| Formula | Symmetry | System | Method | Remark | Result | observed |
|---|---|---|---|---|---|---|
| PdNi4 | - | (100) film, about 7 Å thick ({211} on the underlying cubic axes), with Pt for the outermost Ni | N12 | - | work function 5.01 eV | - |
| La2Zr2O7 | Fd-3m | As substituting for O (next to 4 La), 1 in 28 | HSE06 hybrid DFT | - | a 10.98 Å; ⟨dNN⟩ (dopant site, 4-fold coordination) 2.748 Å; ΔV_atom/V_atom 5.572 % | - |
| ZrIr2Si | Cmcm | (001)-oriented surface, slab thickness = 6.9 Å | PET-MAD-S 1.6 (machine-learned potential) | - | specific surface energy 2.94 J/m2 | - |
| Sn2GeSi11 | Cm | In_Sn (site 1 of 2), site fraction 1/6 | DFT (PBEsol) | doubtful | total magnetic moment per cell 0.200 μ_B; maximum local spin moment 0.021 μ_B | - |
| Hf4TiSSe9 | - | V_Hf^0 (site 1 of 4) in a sheet, cell size N_atoms = 30 | HLE17 | doubtful | work function 7.31 eV | - |
| SrScCuSeTe2 | Cmcm | (110)-oriented surface, slab thickness = 7.9 Å | HSE06 hybrid DFT | - | electron affinity (EA) 3.37 eV | - |
| NbO | Pm-3m | - | r2SCAN+SOC | - | near-Fermi-level density of states (DOS, window half-width ≈ 0.4 eV) 0.371 states/eV per atom | - |
| MoRu2 | - | film with its surfaces parallel to the (0001) planes, thickness: approx. 13 Å | PBEsol+DMFT | - | largest long-lived d-shell local moment in the paramagnetic state 0.123 μ_B; largest instantaneous d-shell magnetic moment 1.758 μ_B; m*/m_band 1.173 | - |
| Zr2Sn | I4/mmm | V_Sn^0, supercell size: 27 atoms, chemical potential limit: Sn-rich | r2SCAN meta-GGA | - | formation energy 2.80 eV | - |
| TaMoS2Te2 | P3m1 | As substituting for S (site 2 of 4), 1 in 12 | rVV10 | - | near-Fermi-level density of states (DOS, window half-width ≈ 0.4 eV) 0.607 states/eV per atom; spin polarization around the Fermi energy -2.04 %; total magnetic moment per cell 2.51 μ_B; maximum local spin moment 0.222 μ_B | - |
| Rb4SSe | P4/mmm | (101)-oriented surface, slab thickness = 9.0 Å | HISS | - | computed minimum direct energy gap 2.800 eV | - |
| V7Co6 | - | (10-11) film, about 8 Å thick, with Ni for the outermost Co | BEEF-vdW | doubtful: the cells may differ in a second way, such as a distortion that only some of them made, so their differences needn't come from the stated change | near-Fermi-level density of states (DOS, window half-width ≈ 0.2 eV) 1.325 states/eV per atom; spin polarization around the Fermi energy -8.80 %; maximum local spin moment 1.332 μ_B | - |
| benitoite-type BaSi4O9 | - | Te_Si (6-fold site), site fraction 1/8 | HSE06 hybrid DFT | - | computed largest energy gap near the Fermi level 4.917 eV; computed energy gap between occupied and unoccupied states 4.917 eV | - |
| NiPd2Sn4 | P1 | - | optB88-vdW | doubtful: it includes the strain energy of another functional's geometry | excess enthalpy over a mechanical mixture of C2/m Ni3Sn4 and C2/m Pd3Sn4 10.54 meV atom⁻¹ | - |
| KTaO3 | R-3 | - | r2SCAN+SOC | - | atomic volume 15.2 Å^3/atom | KTaO3 (Pm-3m): volume 12.69 Å³/atom (298 K, diffraction) |
| IrAsTe | P2_13 | Se_As, site fraction 1/8 | rSCAN | doubtful: it includes the strain energy of another functional's geometry | substitution energy 0.89 eV | - |
| Au8Ag3Al2 | Cmmm | - | MACE-MPA-0 (machine-learned potential) | without LO-TO splitting | ω_max(Γ) 278 cm-1 | - |
| NbMoS2Se2 | P-6m2 | V_Se^0, 24 atoms per supercell, pure elements as reference | rev-vdW-DF2 | - | formation energy 3.01 eV | - |
| TeSe2 | C2 | - | HISS | - | computed minimum direct energy gap 2.138 eV; hole effective mass (harmonic mean over directions) 0.339 m_e | - |
| Rb2PtTe2 | C2/m | Li substituting for Pt, 1 in 7 | optB88-vdW | doubtful: it includes the strain energy of another functional's geometry | substitution energy -0.51 eV | - |
| Co2NiRu5Ge2Si6 | P1 | - | MACE-MPA-0 (machine-learned potential) | - | atomic volume 12.8 Å^3/atom | - |
| Ag3PSe4 | I-42m | Zn_Ag (site 1 of 2), site fraction 1/12 | PET-OMAD-S (machine-learned potential) | - | substitution energy -0.34 eV | - |
| CaMgIn | Pnma | Ca_Mg^0, cell size N_atoms = 24 | r2SCAN meta-GGA | - | near-Fermi-level density of states (DOS, window half-width ≈ 0.4 eV) 0.602 states/eV per atom | - |
| MgZn3S2Te2 | Pm | - | SevenNet-0 (machine-learned potential) | - | formation enthalpy -0.69 eV atom⁻¹ | - |
| Al7P4SbAs2 | P1 | - | PET-MAD-S 1.6 (machine-learned potential) | - | formation enthalpy -0.60 eV atom⁻¹ | - |
| CaAuZn3 | I4mm | (100)-oriented surface, slab thickness = 8.1 Å | HSE03 | doubtful: it includes the strain energy of another functional's geometry | specific surface energy 0.84 J/m2 | - |
| Ti2V11 | R-3m | v_V^0 (16-fold site), cell size N_atoms = 52 | vdW-DF3-opt1 | - | near-Fermi-level density of states (DOS, window half-width ≈ 0.4 eV) 1.379 states/eV per atom | - |
| TiW | Cmme | (010)-oriented surface, slab thickness = 6.8 Å | EAM (force field) | - | specific surface energy 1.90 J/m2 | - |
| CaPd6In6 | Immm | Au substituting for Pd (site 2 of 2), 16.7% Au | DFT (PBEsol) | - | near-Fermi-level density of states (DOS, window half-width ≈ 0.4 eV) 0.483 states/eV per atom | - |
| SrCa2Au | P4mm | (110)-oriented surface, slab thickness = 10.6 Å | r2SCAN meta-GGA | - | average nearest-neighbor distance 3.246 Å; film thickness (nucleus to nucleus) 8.360 Å; shortest nearest-neighbor distance 2.972 Å | - |
| HfPdSi | Pnma | H_i^0, 24 atoms per supercell, pure elements as reference | HSE06 hybrid DFT | doubtful: it includes the strain energy of another functional's geometry | formation energy 0.30 eV | - |
| TiNi2Al5 | P2/m | In_Al (site 3 of 4), site fraction 1/20 | r2SCAN meta-GGA | - | near-Fermi-level density of states (DOS, window half-width ≈ 0.4 eV) 0.560 states/eV per atom | - |